First-principles data

EuMg5 in Cmmm by GGA-PBEsol (remark: not the ground state) → degree of spin polarisation around E<sub>F</sub> 53.46 %, maximum local spin moment 6.896 μ_B, relative total energy (P6/mmm phase taken as zero) 8.45 meV per atom
trigonal AsGa<sub>3</sub>In<sub>3</sub>P<sub>5</sub> in No. 156, -2% strain applied along the [1-100] axis by HSE06@PBE → calculated band gap 1.3 eV
MnCoPtAl in F-43m, +0.5% biaxial strain in the (110) plane by TPSS → magnetic moment 1.3 Bohr magnetons per atom
tetragonal CuGa<sub>2</sub>PtSr in No. 129 by optB88-vdW (remark: doubtful: it includes the strain energy of another functional's geometry) → formation energy from the elements -0.6 eV per atom
monoclinic CdInLaSe<sub>2</sub>Te in No. 6 by r²SCAN → conduction-band effective mass 0.33 m₀
orthorhombic Rh<sub>3</sub>ScZr<sub>2</sub> in No. 71 by MACE-MPA-0 (machine-learned potential) → volume 18 Å³/atom
rhombohedral Br<sub>5</sub>CuLi<sub>4</sub> in No. 160, +2% axial strain along [11-20] at fixed cross-section by r²SCAN → harmonic average of the effective mass of holes over crystal directions 1.342 m₀, strain energy 1.080 meV per atom, axial stress under uniaxial loading (tensile positive) 0.825 GPa
hexagonal AgAu<sub>3</sub>Ni<sub>8</sub> in No. 187 by optPBE-vdW → formation energy from the elements 0.2 eV per atom
rhombohedral BaMnO<sub>8</sub>S<sub>2</sub> in No. 148 by r²SCAN → magnetic moment 0.4 Bohr magnetons per atom
trigonal CoIO<sub>6</sub>Rb in No. 149 by TM → electronic density of states near the Fermi level (within about 0.2 eV) 0.459 states/eV per atom, degree of spin polarisation around E<sub>F</sub> -99.88 %, maximum local spin moment 0.666 μ_B
β-beryllium monoxide by GGA-PBEsol → volume 7 Å³/atom [lab value: volume = 6.97 Å³/atom (diffraction)]
tetragonal CuLi<sub>8</sub> in No. 139, (100) in-plane biaxial strain of +2%, no out-of-plane cell relaxation by r²SCAN → mean nearest-neighbour distance 2.773 Å, minimum distance from Cu to its nearest neighbors 2.806 Å
σ-Ta2Al in P42/mnm, +1% uniaxial strain along [100], other dimensions held by r²SCAN → electronic density of states near the Fermi level (within about 0.4 eV) 0.582 states/eV per atom, strain energy 1.741 meV per atom, axial stress under uniaxial loading (tensile positive) 3.324 GPa
tetragonal iridium(IV) oxide (IrO<sub>2</sub>) in No. 136 by PET-OMAD-S (machine-learned potential) → volume 11 Å³/atom [lab value: volume = 10.68 Å³/atom (diffraction)]
tetragonal Cr<sub>2</sub>Mn<sub>3</sub>V in No. 123 by r²SCAN → volume 11 Å³/atom
MoB in I41/amd, +2% uniaxial strain along [001] by PET-OMat-S (machine-learned potential) → strain energy 4.451 meV per atom, axial stress under uniaxial loading (tensile positive) 6.659 GPa
AgIn3Sb3 in I4mm, at 6 GPa by GGA-PBEsol → lattice constant a 3.200 Å, lattice parameter c 30.81 Å, calculated density 8.606 g cm⁻³, mean nearest-neighbour distance 3.076 Å, minimum distance from Ag to its nearest neighbors 2.905 Å, distance from Ag to its farthest first-shell neighbor 3.200 Å
rhombohedral PdPt<sub>2</sub>RhSc<sub>4</sub> in No. 166 by r²SCAN → formation energy from the elements -1.2 eV per atom
VWS3Se in P3m1 by rVV10 → formation energy from the elements -0.8 eV per atom
chalcopyrite magnesium germanium diphosphide, under 6 GPa by HSE → lattice constant a 5.654 Å, lattice parameter c 10.23 Å, calculated density 3.228 g cm⁻³, mean nearest-neighbour distance 2.328 Å, minimum distance from P to its nearest neighbors 2.281 Å, distance from P to its farthest first-shell neighbor 2.472 Å [lab value: MgGeP2 (sphalerite, F-43m) at ambient pressure: density = 2.92 g/cm³ (298 K, X-ray)]
tetragonal LaNiRhSbSn in No. 129, -3% equibiaxial strain in (100) by r²SCAN → volume 20 Å³/atom
tetragonal Co<sub>2</sub>Ir in No. 140 by MACE-MPA-0 (machine-learned potential) (remark: without LO-TO splitting) → highest Γ-point phonon frequency 243 cm⁻¹
monoclinic Be<sub>2</sub>P<sub>3</sub>SbSi<sub>2</sub> in No. 5 by r²SCAN → average Sb-site bond length (4 nearest neighbors) 2.459 Å
CrSiO3 in Pmma, spins up-up-down by r²SCAN+rVV10 → maximum local spin moment 3.672 μ_B, total energy with respect to the solution started from parallel spins -55.39 meV per Cr atom
trigonal BaO<sub>6</sub>W<sub>2</sub> in No. 162 by WC (remark: doubtful: it includes the strain energy of another functional's geometry) → formation energy from the elements -2.3 eV per atom
kesterite-type Cu<sub>2</sub>HgSe<sub>4</sub>Sn by r²SCAN (remark: doubtful: it includes the strain energy of another functional's geometry) → formation energy from the elements -0.3 eV per atom
hexagonal gold (Au) in No. 191 by PET-MAD-S 1.6 (machine-learned potential) → volume 19 Å³/atom [lab value: Au (Fm-3m): volume = 16.96 Å³/atom (diffraction)]
rhombohedral CrF<sub>6</sub>Hf in No. 148 by vdW-DF-cx (remark: doubtful: it includes the strain energy of another functional's geometry) → formation energy from the elements -3.2 eV per atom
tetragonal Ni<sub>4</sub>Ti<sub>3</sub> in No. 139, in the Ti<sub>3</sub>Pd<sub>4</sub> lattice by EAM (force field) → polycrystalline shear modulus in the Voigt-Reuss-Hill approximation 20.68 GPa, isotropic Young's modulus in the Voigt–Reuss–Hill (VRH) scheme 56.44 GPa, elastic modulus C<sub>11</sub> 74.72 GPa, elastic modulus C<sub>12</sub> 63.98 GPa, elastic modulus C<sub>13</sub> 65.80 GPa, elastic modulus C<sub>33</sub> 90.73 GPa
Mg2SnSiN4 in Aem2 by AK13 (remark: doubtful) → harmonic average of the effective mass of holes over crystal directions 1.350 m₀
HfIr2Cu in P4/mmm by GGA-PBEsol → elastic modulus C<sub>13</sub> 203.9 GPa, elastic modulus C<sub>33</sub> 354.4 GPa, elastic modulus C<sub>44</sub> 135.4 GPa, Voigt-Reuss-Hill Poisson ratio ν<sub>VRH</sub> 0.303, polycrystalline longitudinal sound velocity 4.771 km/s, transverse acoustic velocity v<sub>T</sub> in polycrystalline form 2.538 km/s
monoclinic Mo<sub>2</sub>Se<sub>3</sub>Te<sub>5</sub>W<sub>2</sub> in No. 8, under 2 GPa by GW (G0W0@r²SCAN) → calculated band gap 1.0 eV